| formula | symmetry | case | functional | result | measured |
|---|---|---|---|---|---|
| EuSiSe3 | #4 | - | r²SCAN+rVV10 | density ρ 4.97 g/cc; energy relative to competing phases 63 meV per atom; atomisation energy per atom 4.25 eV/atom | - |
| Ta3BeB5 | R32 | - | r²SCAN | formation energy per atom -0.72 eV/atom | - |
| CsNaCu6S4 | #8 | - | r²SCAN | average volume per atom 18.4 Å^3/atom | - |
| TaFeCoSi | #216 | double counting: fixed, kelvin: 600 | PBEsol+DMFT at 600 K with a fixed double counting, paramagnetic | paramagnetic DMFT band gap 0.0 eV; DMFT quasiparticle mass enhancement m*/m_b 2.2; DMFT Sommerfeld coefficient C_el/T per formula unit 28.6 mJ/(mol K²); max. long-lived local moment m_z (DMFT, PM phase) 0.7 Bohr magnetons; largest DMFT instantaneous local moment m_inst along the spin quantisation axis 1.77 Bohr magnetons | - |
| Li2WTcO6 | R3 | - | r²SCAN | average volume per atom 10.1 Å^3/atom | - |
| GdYMg2Au4 | #123 | - | r²SCAN | density ρ 10.84 g/cc; atomisation energy per atom 3.94 eV/atom; density of states at the Fermi level 0.50 per eV per atom | - |
| RbNiO2 | #122 | - | r²SCAN | density ρ 4.59 g/cc; energy relative to competing phases 75 meV per atom; atomisation energy per atom 4.02 eV/atom | - |
| GdCoB2 | #62 | - | r²SCAN | density ρ 8.44 g/cc; atomisation energy per atom 5.71 eV/atom | - |
| NOCl2 | #4 | - | r²SCAN+D4 | calculated lowest direct bandgap 1.88 eV | - |
| Hf3Rh3BiSb2 | #156 | - | r²SCAN+D4 | average volume per atom 20.7 Å^3/atom | - |
| zabuyelite (lithium carbonate) | - | - | r²SCAN | modulus of elasticity in shear 27 GPa; E-modulus 70 GPa | - |
| La3Yb3Sb4 | P4/nmm | - | r²SCAN | magnetic moment 0.00 μ_B/atom | - |
| SrPdSi3 | #107 | - | r²SCANh | average volume per atom 18.5 Å^3/atom | - |
| TlV3O6(SeO3)2 | #173 | - | r²SCAN+rVV10 | bulk modulus B_0 46 GPa | - |
| TaFeP | #62 | double counting: fixed, kelvin: 600 | PBEsol+DMFT at 600 K with a fixed double counting, paramagnetic | paramagnetic DMFT band gap 0.0 eV; DMFT quasiparticle mass enhancement m*/m_b 1.2; DMFT Sommerfeld coefficient C_el/T per formula unit 2.1 mJ/(mol K²); max. long-lived local moment m_z (DMFT, PM phase) 0.1 Bohr magnetons; largest DMFT instantaneous local moment m_inst along the spin quantisation axis 1.67 Bohr magnetons | - |
| Mn2FeMoO6 | R3 | - | r²SCAN | formation energy per atom -1.92 eV/atom | - |
| Ho3W2B10 | #10 | - | GGA-PBE | formation energy per atom -0.53 eV/atom | - |
| Cs2WCl6 (cesium hexachlorotungstate(IV)) | #139 | element: W | PBEsol+U+V | average Hubbard interaction ⟨U⟩ by the linear-response (LR) method 2.22 eV; linear-response inter-site V averaged over the ligands 0.04 eV; d character of the VBM (PBEsol+U+V) 59 % | - |
| scheelite-type CaMoO4 | I41/a | - | HSE | calculated E_g 5.07 eV | band gap = 3.79 eV (tetragonal scheelite, powder, UV-vis diffuse reflectance) |
| Si6C8N3F15 | P3 | gap: own, wavelength: 589, thickness: 500 | r²SCAN+rVV10 with independent particles and r²SCAN+rVV10's gap, where absorption reaches 1 per μm | threshold energy hν for an absorption coefficient of 1 per micron 0.18 eV | - |
| gamma-manganese(II) sulfide | - | transition: Néel | r²SCAN linear response | paramagnetic Curie temperature θ_p from linear-response theory -942 K | Curie-Weiss temperature = -938 K (γ) |
| Na4NH2(NH2) | #8 | - | r²SCAN | magnetic moment 0.00 μ_B/atom | - |
| CeRh4In3 | #65 | - | GGA-PBE | magnetic moment 0.00 μ_B/atom | - |
| Cr(OH)2 | I4122 | - | r²SCAN | magnetic moment 0.00 μ_B/atom | - |
| half-Heusler ZrCoSb | F-43m | - | r²SCAN+rVV10 | formation energy per atom -0.78 eV/atom | - |
| TaO(AsO4) | C2 | - | r²SCAN | magnetic moment 0.00 μ_B/atom | - |
| CsCl-type TiOs | - | - | r²SCAN | density ρ 13.52 g/cc; atomisation energy per atom 7.21 eV/atom; density of states at the Fermi level 0.16 per eV per atom | - |
| Na2BeGeO4 | Pc | - | GGA-PBE | density ρ 3.37 g/cc; energy relative to competing phases 12 meV per atom; atomisation energy per atom 4.77 eV/atom | - |
| CaMoO3 | #2 | - | r²SCAN+U | formation energy per atom -2.57 eV/atom | CaMoO3 (Pnma): formation enthalpy = -299.4 kcal/mol (298 K) |
| tetragonal Heusler Rh2MnSb | - | - | r²SCAN+rVV10 | average volume per atom 15.1 Å^3/atom | - |
| SrB2O3F2 | P31m | - | GGA-PBE | average volume per atom 10.3 Å^3/atom | - |
| BeCN2 | #8 | - | r²SCAN+rVV10 | density ρ 2.26 g/cc; energy relative to competing phases 45 meV per atom; atomisation energy per atom 5.83 eV/atom | - |